{"formula": "vaesite (NiS2)", "lab value": "ordered moment = 1.205 μB (for Ni, 1.5 K, time-of-flight neutron powder diffraction)", "xc": "GGA-PBEsol", "spin moment of Ni [μB]": 0.13}
{"formula": "Heusler Pd2HfAl", "sg": "Fm-3m", "xc": "GGA-PBEsol", "volume [Å³/atom]": 16.0}
{"formula": "thio-LISICON Li4GeS4", "lab value": "volume = 18.59 Å³/atom (diffraction)", "xc": "r²SCAN0", "volume [Å³/atom]": 18.4}
{"formula": "B2 NiAl", "sg": "Pm-3m, #221", "lab value": "bulk modulus = 166 GPa", "xc": "optB86b-vdW", "bulk modulus [GPa]": 167}
{"formula": "CsCl-type ZrCo", "lab value": "volume = 16.29 Å³/atom (diffraction)", "xc": "revTPSS", "volume [Å³/atom]": 15.9}
{"formula": "corundum-type Mg4Ta2O9", "sg": "P-3c1, #165", "lab value": "highest zone-centre phonon = 823 cm⁻¹ (powder, 84 K, Raman scattering)", "xc": "PET-MAD, harmonic, on a structure that the potential relaxed and DFT didn't", "remark": "without LO-TO splitting", "top optical phonon [cm-1]": 820}
{"formula": "AgTaO3", "sg": "R3c", "lab value": "a = 5.528, c = 13.716 Å (diffraction)", "xc": "GGA-PBE", "lattice constant a [Å]": 5.568, "lattice constant c [Å]": 13.930}
{"formula": "LaNiO2", "sg": "P4/mmm", "xc": "optB86b-vdW", "remark": "in its own antiferromagnetic order", "net moment [μB/atom]": 0.00}
{"formula": "Ag2CrO4", "sg": "Pnma, #62", "xc": "HSE06+D3", "remark": "D3 may have made this false", "computed least direct gap [eV]": 2.84}
{"formula": "spinel ZnFe2O4", "sg": "Fd-3m, #227", "lab value": "volume = 10.74 Å³/atom (diffraction)", "xc": "PBE+D3", "volume [Å³/atom]": 10.8}
{"formula": "Li2B4O7", "sg": "I41cd, #110", "lab value": "formation enthalpy = -3374.4 kJ/mol (tetragonal, 298 K)", "xc": "PET-MAD (a learned potential that was trained on r²SCAN), at its own relaxed structure and not DFT's", "energy of formation [eV/atom]": -2.60}
{"formula": "AlB2-type YB2", "sg": "P6/mmm", "lab value": "a = 3.298, c = 3.843 Å (hexagonal)", "xc": "GGA-PBE", "lattice constant c [Å]": 3.861}
{"formula": "Ir2S3", "sg": "Pbcn", "lab value": "formation enthalpy = -56 kcal/mol (298 K)", "xc": "MS2", "energy of formation [eV/atom]": -0.32}
{"formula": "Ba5(BO3)3F", "sg": "Pnma", "lab value": "a = 7.608, b = 14.83, c = 10.287 Å (293 K, diffraction, on the paper's own axes)", "xc": "GGA-PBEsol", "lattice constant a [Å]": 7.602, "lattice constant b [Å]": 14.700, "lattice constant c [Å]": 10.224}
{"formula": "La4Cu6MnS10", "sg": "P-1, #2", "xc": "optB86b-vdW", "net moment [μB/atom]": 0.24}
{"formula": "YCu2", "sg": "Imma, #74", "xc": "r²SCAN+D3", "isotropic shear modulus [GPa]": 19.8, "isotropic Young's modulus [GPa]": 55.4, "isotropic Poisson's ratio": 0.401, "elastic constant C11 [GPa]": 143, "elastic constant C12 [GPa]": 68.9, "elastic constant C13 [GPa]": 100}